First-principles data

- Ti4P3 (I-43d), Se substituting for P, 1 in 12: r²SCAN lattice constant a 7.438 Å, avg. dopant–NN distance (8 neighbors) 2.653 Å, ΔV/V (per-atom volumes) 1.054 %
- ferroelectric NbLiO3 (#161), iridium substituting for niobium (Ir_Nb), on 1 of 8 sublattice sites: r²SCAN lattice constant a 5.124 Å, lattice parameter c 13.81 Å, avg. dopant–NN distance (6 neighbors) 1.965 Å, ΔV/V (per-atom volumes) -1.043 %
- In6Ag6Ba (#12): r²SCAN lattice constant a 11.47 Å, unit-cell edge length b 9.985 Å, lattice parameter c 5.801 Å
- SnGa3Au4Ca2 (#21), copper substituting for gold (Cu_Au) (site 3 of 3), on 1 of 12 sublattice sites: r²SCAN lattice constant a 6.234 Å, unit-cell edge length b 6.286 Å, lattice parameter c 10.70 Å, avg. dopant–NN distance (5 neighbors) 2.528 Å, ΔV/V (per-atom volumes) -1.294 %
- Ga3CuAs2Se2 (#115), germanium substituting for arsenic (Ge_As), on 1 of 8 sublattice sites: r²SCAN lattice constant a 3.975 Å, lattice parameter c 11.31 Å, avg. dopant–NN distance (4 neighbors) 2.399 Å, ΔV/V (per-atom volumes) 0.181 %
- WCo3 (I4/mmm): GGA-PBEsol lattice constant a 3.550 Å, lattice parameter c 14.23 Å, density 13.36 g/cm^3, mean nearest-neighbor separation 2.485 Å, closest atom–atom distance 2.479 Å
- In4N2PAs (P3m1): r²SCAN lattice constant a 3.876 Å, lattice parameter c 12.82 Å
- Pt2CuZn (P4/mmm), Pd substituting for Cu, 1 in 8: r²SCAN lattice constant a 3.949 Å, lattice parameter c 3.574 Å, avg. dopant–NN distance (12 neighbors) 2.734 Å, ΔV/V (per-atom volumes) 0.975 %
- Al5Cu5Ag2 (#156), gallium substituting for aluminum (Ga_Al) (site 4 of 5), 5% Ga-doped: r²SCAN lattice constant a 2.788 Å, lattice parameter c 25.32 Å, avg. dopant–NN distance (12 neighbors) 2.731 Å, ΔV/V (per-atom volumes) 0.054 %
- VMo2O6 (#136): r²SCAN lattice constant a 4.740 Å, lattice parameter c 8.495 Å, density 5.895 g/cm^3, mean nearest-neighbor separation 1.937 Å, closest atom–atom distance 1.857 Å
- NiV5 (#65): r²SCAN lattice constant a 4.237 Å, unit-cell edge length b 12.09 Å, lattice parameter c 2.983 Å, density 6.812 g/cm^3, mean nearest-neighbor separation 2.498 Å, average distance from V to its 8 nearest neighbors 2.547 Å
- Zn4Au3MgBa2 (#115): GGA-PBEsol lattice constant a 4.427 Å, lattice parameter c 11.37 Å
- Hf4S4SeTe3 (P1), P substituting for Te (site 3 of 3), 1 in 6: r²SCAN+D3(BJ) lattice constant a 3.710 Å, unit-cell edge length b 6.454 Å, lattice parameter c 13.23 Å, avg. dopant–NN distance (3 neighbors) 2.536 Å, ΔV/V (per-atom volumes) -1.756 %
- AlHf2N (#166): r²SCAN lattice constant a 3.177 Å, lattice parameter c 21.55 Å, density 10.53 g/cm^3, mean nearest-neighbor separation 2.415 Å, closest atom–atom distance 2.236 Å
- Y8Sb3Te4 (#12), niobium substituting for antimony (Nb_Sb) (site 1 of 2), on 1 of 6 sublattice sites: r²SCAN lattice constant a 12.17 Å, unit-cell edge length b 12.27 Å, lattice parameter c 8.680 Å, avg. dopant–NN distance (6 neighbors) 3.023 Å, ΔV/V (per-atom volumes) -0.805 %
- Ti5ZrHf2N8 (#160), chromium substituting for titanium (Cr_Ti) (site 4 of 5), 6.67% Cr-doped: GGA-PBEsol lattice constant a 3.063 Å, lattice parameter c 59.77 Å, avg. dopant–NN distance (6 neighbors) 2.103 Å, ΔV/V (per-atom volumes) -0.348 %
- CuLaMg (#189): r²SCAN (remark: doubtful: the k-mesh, or the interpolation on it, may be too coarse) lattice constant a 7.837 Å, lattice parameter c 4.037 Å; vs measured: a = 7.732, c = 4.179 Å
- TaHfGe (#139): r²SCAN lattice constant a 3.855 Å, lattice parameter c 14.71 Å
- PdSe2 (#205), niobium substituting for palladium (Nb_Pd), on 1 of 8 sublattice sites: r²SCAN lattice constant a 6.237 Å, avg. dopant–NN distance (6 neighbors) 2.577 Å, ΔV/V (per-atom volumes) 0.038 %
- RhNaFr2F6 (#225), oxygen substituting for fluorine (O_F), on 1 of 18 sublattice sites: r²SCAN lattice constant a 8.867 Å, average distance from the dopant site to its nearest neighbor 1.841 Å, ΔV/V (per-atom volumes) 0.092 %
- CdMgRb2F6 (#123): HSE lattice constant a 5.997 Å, lattice parameter c 4.312 Å
- Cs2As3 (#69), lead substituting for arsenic (Pb_As) (site 2 of 2), on 1 of 18 sublattice sites: HSE lattice constant a 9.879 Å, unit-cell edge length b 10.56 Å, lattice parameter c 16.13 Å, avg. dopant–NN distance (2 neighbors) 2.667 Å, ΔV/V (per-atom volumes) 2.188 %
- ZnMg2O3 (#131): r²SCAN lattice constant a 5.571 Å, lattice parameter c 5.590 Å
- YSiO (#166), antimony substituting for silicon (Sb_Si), on 1 of 14 sublattice sites: r²SCAN lattice constant a 3.788 Å, lattice parameter c 25.24 Å, avg. dopant–NN distance (3 neighbors) 2.590 Å, ΔV/V (per-atom volumes) 1.251 %